DFT results

RbSnP in No. 186 | r2SCAN+rVV10 | formation energy: -0.44 eV/atom
LiCa2Ta3O10 in I-4m2 | r2SCAN meta-GGA | electrons' least distance to the next band, among the states near their edge: 0.24 eV | holes' least distance to the next band, among the states near their edge: 0.01 eV
VReCo2B2 in Pmn21 | r2SCAN meta-GGA | volume: 9.5 Å³/atom
YSc2ZrN4 in No. 160 | DFT (PBEsol) | ratio of the highest to the lowest resistivity by direction: 1.54 | phonon-limited resistivity at 300 K along the best direction: 16.77 μΩ cm | resistivity at 300 K of a square wire 8 nm wide: 36.6 μΩ cm
RbK2Au3As2 in No. 166 | r2SCAN+rVV10 | volume: 27.3 Å³/atom
elpasolite cesium silver bismuth chloride | r2SCAN meta-GGA | electronic permittivity by r2SCAN: 3.78
potassium tetrafluorocuprate(II) (K2CuF4) in No. 139 | r2SCAN meta-GGA (remark: the magnetic order is undecided) | magnetic moment: 0.14 μB/atom
SrSb in P63/mmc | r2SCAN meta-GGA | calculated least direct gap: 0.17 eV
SrZnPF in No. 129, temperature: 300 | PET-MAD, anharmonic (SCPH), static frequency at 300 K, on a structure that the potential relaxed and DFT didn't | static frequency of the lowest optical mode at Γ at 300 K by SCPH in a learned potential: 72 cm⁻¹
Sr2Cd2I in No. 194 | DFT (PBEsol) | resistivity at 300 K: 35.0 μΩ cm
L21 Pd2MnIn | r2SCAN meta-GGA | density: 9.80 g/cm³ | energy above competing phases: -4 meV/atom | cohesive energy: 4.02 eV/atom | states at Fermi level: 0.41 per eV per atom
GaBrCl2 in No. 12 | rev-vdW-DF2 | density: 3.10 g/cm³ | energy above competing phases: 13 meV/atom
TlIn2Cl3 in No. 63 | r2SCAN+rVV10 | calculated band gap: 1.51 eV
Ag2PtBr6 in No. 148 | r2SCAN+rVV10 | hole mass in the heaviest direction: 5.33 mₑ | holes' distance to the next band at their edge: 0.02 eV | electrons' least distance to the next band, among the states near their edge: 0.18 eV | holes' least distance to the next band, among the states near their edge: 0.00 eV | greatest mass of either carrier in any direction: 5.33 mₑ | greater of the two carriers' density-of-states masses: 7.96 mₑ
Li3Ag2H3 in No. 139 | vdW-DF3-opt2 | magnetic moment: 0.00 μB/atom
NaBeBN2 in No. 46 | a fit to the RPA's screening (on r2SCAN's bands) | inverse range of the screening: 1.32 Å⁻¹
PtP2I2 in No. 14 | r2SCAN meta-GGA | electronic permittivity: 7.61
Ge3P2 in C2/m | r2SCAN meta-GGA | calculated band gap: 1.05 eV
AcCdSnH in P3m1 | r2SCAN+rVV10 | formation energy: -0.63 eV/atom
Li2CdBr4 in Pmn21 | r2SCAN+rVV10 | largest coupling of a longitudinal thickness vibration: 7.4 % | largest longitudinal piezoelectric strain coefficient: 18.6 pC/N | largest longitudinal piezoelectric stress coefficient: 0.32 C/m² | largest transverse coefficient e31,f of a clamped film: 0.30 C/m² | largest longitudinal piezoelectric voltage coefficient: 334.6 mV m/N | largest harvesting figure e31,f²/ε: 1.7 GPa
MnPdCuSn in No. 166 | r2SCAN meta-GGA | largest atomic moment: 4.17 μB | magnetisation: 0.80 T | size of the spin polarisation at Fermi level: 9 % | lead of parallel spins over the best other order: 16 meV per magnetic atom
Sr2AlSbO6 in P4/mmm | HSE06 hybrid DFT | calculated band gap: 2.75 eV
Ru2H in P-31m | DFT-LDA | depth of absorption at 30.4 nm by TDDFT: 21.5 nm | depth of absorption at 58.4 nm by TDDFT: 4.0 nm | reflectance at 30.4 nm by TDDFT: 0.87 % | reflectance at 58.4 nm by TDDFT: 32.1 %
KMg2InP in P4/nmm | r2SCAN+rVV10 | formation energy: -0.47 eV/atom
CsZnIn2Sb3 in No. 131 | HSE06 hybrid DFT | calculated least direct gap: 0.48 eV
magnesium hexafluorosilicate (MgSiF6) in No. 148 | r2SCAN+rVV10 | static dielectric constant: 4.4
Sr3Cu2(CN2)N2 in C2 | r2SCAN meta-GGA | formation energy: -0.68 eV/atom
lithium calcium silicate (Li2CaSiO4) in No. 121 | BEEF-vdW | volume: 10.7 Å³/atom [experiment: volume = 10.33 Å³/atom (diffraction)]
Sc3InO in No. 221 | PBEsol, quasi-harmonic to first order | mean linear thermal expansion from 300 to 1000 K by PBEsol: 12.8 10⁻⁶/K | mean linear thermal expansion at 300 K by PBEsol: 11.4 10⁻⁶/K | mean Grüneisen parameter at 300 K by PBEsol: 1.61
La2IrPtP2 in No. 44, non-spin-polarized | r2SCAN meta-GGA | calculated band gap: 0.00 eV
LiTl2LaCl6 in No. 225 | r2SCAN+rVV10 | magnetic moment: 0.00 μB/atom
LiZrPdTl in F-43m | r2SCAN+rVV10 | volume: 17.3 Å³/atom